Q: What does MACE-MPA-0 (machine-learned potential) give for SrFe2ZrO6 (P4/mmm) (remark: without LO-TO splitting)?
A: The highest optical phonon frequency at Γ is 656 1/cm.

Task: estimate the WC result for a sheet of TiSn3S8.
Answer: hole effective mass (harmonic mean over directions) 0.309 mₑ

Q: What does PBEsol give for AuSe2 (Pnnm) (remark: doubtful: it relaxed to a cell whose proportions differ from the given one's by over 8%)?
A: The density of electronic states g(E) within roughly 0.2 eV on either side of the Fermi level is 0.470 states/eV per atom.

Q: What does PBE+U give for Na4Eu2SnP4 (Cc)?
A: The formation energy is -0.6 eV atom⁻¹.

Q: What does r2SCAN give for Ta3Si (P42/n) (+1.6% uniaxial strain along [001])?
A: The volume is 17 Å3/atom.

Task: estimate the MACE-MPA-0 (machine-learned potential) result for YLuAl2O6 (R3).
Answer: G_VRH 93.15 GPa, VRH Young's modulus 229.5 GPa, C11 347.6 GPa, C12 162.4 GPa, C13 59.49 GPa and C33 163.5 GPa

Q: What does LDA give for NaCuO (I4/mmm) (+1% biaxial strain in the (001) plane)?
A: The hole effective mass (harmonic mean over directions) is 3.194 mₑ, the strain energy is 1.362 meV/atom and the average in-plane stress (σ_xx + σ_yy)/2 (tensile > 0) is 1.494 GPa.

Q: What does PET-OMat-S (machine-learned potential) give for cubic tin telluride?
A: The volume is 33 Å3/atom.
Experimentally, SnTe (Fm-3m) has a volume of 31.11 Å³/atom (diffraction).

Task: estimate the PBE+D3(BJ) result for tin monoxide (SnO) (Pmn21) (+1% [001] uniaxial strain, lateral dimensions fixed).
Answer: strain energy -0.060 meV/atom and axial stress under uniaxial loading (tensile positive) 0.171 GPa

Q: What does rev-vdW-DF2 give for Sn4S2SeTe (Pm)?
A: The a is 4.569 angstrom, the lattice parameter b is 4.168 angstrom, the unit cell dimension c is 23.22 angstrom, the crystallographic density D_x is 5.601 g/cm3, the avg. NN distance r_NN is 2.728 angstrom and the lattice parameter β (conventional cell) is 90.50 degrees.

Task: estimate the PET-OMat-S (machine-learned potential) result for NiAgSn2Al2 (P-6m2).
Answer: compression modulus 65 GPa

Q: What does optB88-vdW give for TiSnTe4 (P2/m)?
A: The volume is 32 Å3/atom.